First-principles data

1. magnesium fluoride (MgF2) (No. 64): RS-DDH calculated band gap 12.72 eV [expt.: MgF2 (P42/mnm): band gap 12.4 eV (reflectance)]
2. LiZrCoSi (P4/nmm): DFT-HSE06 calculated band gap 0.00 eV
3. C6H12AgN2O8 (No. 2), -2.4% biaxial strain in the (001) plane: r2SCAN+D3(BJ) calculated band gap 0.00 eV
4. C2As2F12N2Te4 (No. 14), at 2 GPa: r2SCAN0 calculated band gap 2.88 eV